Computed values

* Ti2ZnSb3 [P-4m2]: r²SCAN net moment 0.00 μB/atom
* NbCrGa intermetallic [#38]: r²SCAN net moment 0.00 μB/atom
* copper palladium oxide (CuPd2O5) [#15]: r2SCAN+U net moment 0.12 μB/atom
* zinc manganese plutonium oxide (Zn2MnPuO6) [#15]: r2SCAN+U net moment 0.00 μB/atom
* strontium cobalt oxide (Sr3Co2O6) [#5]: r2SCAN+U net moment 0.00 μB/atom; vs measured: Sr3Co2O6 (R-3c): saturation moment per atom 0.4091 μB (powder, in a saturating field, SQUID magnetometry)
* LaZr2Fe9 intermetallic [#166]: r²SCAN net moment 1.54 μB/atom
* lithium copper iodide (Li2CuI4) [#111]: r2SCAN+rVV10 net moment 0.00 μB/atom
* C12H16Cl2CuN4O2 [#2]: r2SCAN+rVV10 net moment 0.00 μB/atom
* lithium copper tin oxide (Li3Cu4SnO8) [#12]: r²SCAN net moment 0.00 μB/atom
* MnAu8 intermetallic [#139]: r²SCAN net moment 0.00 μB/atom
* lithium calcium molybdenum fluoride (Li2CaMoF8) [#82]: r2SCAN+U net moment 0.17 μB/atom
* TiNb2Mo intermetallic [#225]: r²SCAN net moment 0.00 μB/atom
* cerium beryllium plutonium nitride (CeBePuN3) [#11]: r²SCAN net moment 0.83 μB/atom
* PdPt [I41/amd]: r²SCAN net moment 0.47 μB/atom
* FePd4ZnGa2 intermetallic [#123]: r²SCAN net moment 0.00 μB/atom
* manganese nickel germanide (MnNi12Ge3) [#123]: r²SCAN net moment 0.45 μB/atom